First-principles data

crystal, symmetry, experiment, functional, remark, result
hcp Ni, P63/mmc, "Ni (Fm-3m): volume 10.94 Å³/atom (293 K, diffraction)", hybrid DFT (HSE06), doubtful: the cell isn't fully relaxed, V/N 11.7 Å3/atom
NaSr2LaSe4, P2/m, -, DFT (r2SCAN), -, theoretical minimum direct band gap 1.896 eV